First-principles data

PBE+D3(BJ) run on trigonal In5GaTe2Se4 [P3m1], uniaxial strain ∥ [11-20]: +1.5% finished: volume = 30.5 Å³ per atom
PBE run on La5In3 [P63/mcm] finished: volume = 34.2 Å³ per atom
LDA run on α-Zr finished: volume = 21.6 Å³ per atom; vs experimental value: volume 23.28 Å³/atom (diffraction)
PBE run on Ce2CoAgIn [Pmc21] finished: volume = 22.8 Å³ per atom